We ran vdW-DF3-opt2 on BaLaTi<sub>2</sub>N<sub>5</sub> (P4/mmm) (with the lattice vectors of BaLaTi<sub>2</sub>O<sub>5</sub>) and found that its calculated energy gap is 0.00 eV.
When Li7Mg5Ni4Ag2 (Cm) (+0.5% biaxial strain in the (001) plane) is calculated with HSE06 hybrid DFT, the calculated energy gap is 0.00 eV.
When Au<sub>3</sub>Cu<sub>2</sub> (P-3m1) (+1.2% uniaxial deformation along [11-20]) is calculated with HSE06 hybrid DFT, the calculated energy gap is 0.00 eV.
When Hf2CSe (P63/mmc) (+2.4% biaxial strain in the (0001) plane) is calculated with HSE06 hybrid DFT, the calculated energy gap is 0.00 eV.
When SrSbAsO<sub>6</sub> (P-31m) is calculated with evGW0@PBEsol, the calculated energy gap is 5.49 eV.
We ran BLYP+D3 on BiSH (P3m1) and found that its calculated energy gap is 0.85 eV.
When NbSn<sub>3</sub>S<sub>7</sub>Se (R3m) is calculated with HSE06 hybrid DFT, the calculated energy gap is 0.00 eV.
We ran PBEsol0 on Li<sub>2</sub>MgSi (F-43m) and found that its calculated energy gap is 1.16 eV.
When ordered Sc<sub>2</sub>Sn<sub>0.5</sub>Ge<sub>0.5</sub>Se (P2/m) is calculated with WC, the calculated energy gap is 0.00 eV.
We ran r2SCAN meta-GGA on Zr<sub>2</sub>CoPd<sub>3</sub>Ge<sub>3</sub> (Amm2) and found that its calculated energy gap is 0.00 eV.
When stannite-type Cu<sub>2</sub>ZnGeSe<sub>4</sub> (-1% biaxial strain parallel to (100)) is calculated with CAM-B3LYP, the calculated energy gap is 3.40 eV. As measured, unstrained Cu2ZnGeSe4 (phase not stated) has a band gap of 1.63 eV (direct).
We ran HSE06 hybrid DFT on TiTa2Mo5 (I4/mmm) and found that its calculated energy gap is 0.00 eV.
We ran r²SCANh on RbLaS2 (P63/mmc) and found that its calculated energy gap is 3.60 eV. In experiments on RbLaS2 (R-3m), the band gap is 3.84 eV (doped, band edge in photoluminescence excitation).
We ran DFT (PBEsol) on Y<sub>4</sub>Co<sub>2</sub>Sn<sub>5</sub> (C2/m) (+1% biaxial strain parallel to (010)) and found that its calculated energy gap is 0.00 eV.
When InBN<sub>2</sub> (R3m) is calculated with HSE06@PBE, the calculated energy gap is 1.89 eV.
We ran r2SCAN meta-GGA on AlMo (C2/m) and found that its calculated energy gap is 0.00 eV.
We ran LAK on HgSnN<sub>2</sub> (I-42d) and found that its calculated energy gap is 0.00 eV.
We ran rev-vdW-DF2 on 3R-TaS<sub>2</sub> (-0.5% uniaxial deformation along [1-100]) and found that its calculated energy gap is 0.00 eV.
When Sr<sub>2</sub>LaFe<sub>3</sub>O<sub>9</sub> (P-3m1) (-0.5% biaxial strain parallel to (0001)) is calculated with HSE06 hybrid DFT, the calculated energy gap is 0.00 eV.
When ordered GaP<sub>0.5</sub>As<sub>0.5</sub> (P-4m2) (with the lattice vectors of In<sub>2</sub>PAs) is calculated with DFT (PBEsol), the calculated energy gap is 0.00 eV. Measurements on unstrained GaP0.5As0.5 (alloy, F-43m) find a band gap of 2.0 eV (300 K).
When CuSO4 (I-4) (on the lattice of AgSO4) is calculated with GW (G0W0@HSE06) (remark: doubtful: the cells may be in different spin or electronic states, so their differences needn't come from the stated change), the calculated energy gap is 5.98 eV.
When MgMoO<sub>4</sub> (P4/nbm) is calculated with LAK, the calculated energy gap is 2.51 eV. Experiment gives MgMoO4 (C2/m) a band gap of 4.97 eV (single crystal, optical absorption edge).
We ran SG4 on NiCo<sub>2</sub>Ge<sub>2</sub> (P4/mbm) (at p = 20 GPa) and found that its calculated energy gap is 0.00 eV.
When WSSe (P3m1) (20% unlike-species pairs, P3m1 ordering) is calculated with HSE06+D3, the calculated energy gap is 1.35 eV. In experiments on WSSe (R3m), the optical gap is 1.77 eV (film, 1 layer, 295 K, micro-photoluminescence peak).
We ran mBEEF on Sr<sub>3</sub>MoO<sub>6</sub> (C2/m) and found that its calculated energy gap is 2.70 eV.
We ran AK13 on CaSn<sub>2</sub>ZnO<sub>4</sub> (Imm2) and found that its calculated energy gap is 2.25 eV.
When Nb (R-3m) is calculated with r²SCAN-L, the calculated energy gap is 0.00 eV. Experimentally, Nb (phase not stated) has a band gap of 0 eV (a metal, no gap).
We ran r2SCAN meta-GGA on Hf<sub>4</sub>AuGeC<sub>2</sub> (P-6m2) and found that its calculated energy gap is 0.00 eV.
We ran DFT-LDA on gamma-GeTe (at p = 1 GPa) (remark: doubtful: the cell's symmetry or starting geometry may have kept it from a lower structure) and found that its calculated energy gap is 0.24 eV. As measured, GeTe (distorted rock salt, R3m) at ambient pressure has a band gap of 0.6 eV.
We ran DFT-LDA on RbK2Cu3Sb2 (rubidium potassium copper antimonide) (R-3m) (on the lattice of RbK2Cu3As2) and found that its calculated energy gap is 1.00 eV.
When WNi2Si3 (Pmc21) (+1.5% biaxial strain in the (100) plane) is calculated with HSE06 hybrid DFT, the calculated energy gap is 0.00 eV.
When Ca<sub>2</sub>CdSeO<sub>6</sub> (Fm-3m) is calculated with HSE06 hybrid DFT, the calculated energy gap is 2.65 eV.